DFT results

crystal	symmetry	system	observed	functional	remark	result
Ag1 Pd2 Sc2	P4/mbm	Zn<sub>Pd</sub> defect, 1 in 12	-	rMS-RPBEl	doubtful: it includes the strain energy of another functional's geometry	energy of substitution 1.01 eV
B2 Rh5 Sc2 V1	P4/mbm	-	-	HSEsol	-	DOS near E<sub>F</sub> (about ±0.4 eV) 0.183 states/eV per atom; spin polarization ratio near the Fermi energy 18.74 %; maximum local spin moment 1.670 μ_B
In4AlP4As	I-4m2	-	-	DFT-PBEsol	without LO-TO splitting	highest Γ-point phonon frequency 399 1/cm
Al4 Ga4 S1 Se7	P3m1	neutral Va<sub>Se</sub> defect (site 7 of 7), 48-atom cell	-	r²SCAN+D3(BJ)	-	calculated widest band gap in the vicinity of the Fermi level 0.844 eV; calculated E<sub>gap</sub> (HOMO-LUMO) 0.844 eV
D022 VAl3	I4/mmm	(100) surface, 3.7 Å film	-	DFT-PBEsol	-	WF 4.44 eV
manganese antimonate (MnSb<sub>2</sub>O<sub>6</sub>)	P-31m	-	MnSb2O6 (P321): ordered moment 4.12 μB (for Mn, 6 K, neutron powder diffraction)	r²SCAN+rVV10	-	maximum local spin moment 4.470 μ_B
Ag2 S3(100)	Fdd2	12.0 Å film	-	r²SCAN+D3(BJ)-ATM	-	electron affinity (EA) 4.40 eV
yttrium orthoaluminate (YAlO<sub>3</sub>)	-	(010)-cut slab, about 11 Å thick (on the ordered crystal's own axes)	-	HISS	-	electron affinity (EA) 1.73 eV
Sr3Zn2Sn2	Immm	-	-	DFT-HSE06	-	DOS near E<sub>F</sub> (about ±0.4 eV) 0.361 states/eV per atom
Ge2 Nb3	P4/mbm	-	-	r²SCAN+D3(BJ)	-	DOS near E<sub>F</sub> (about ±0.2 eV) 0.551 states/eV per atom
uranyl fluoride (UO<sub>2</sub>F<sub>2</sub>)	R-3m	2D slab, 1 layer	-	CHGNet 0.3.0+D3(BJ) (machine-learned potential)	-	energy of cleavage 0.13 J/m^2
Ba2Pt3ZnSi4	P-4m2	neutral B interstitial, 30-atom cell, from the pure elements	-	r²SCAN+D3(BJ)-ATM	-	E<sub>f</sub> 1.09 eV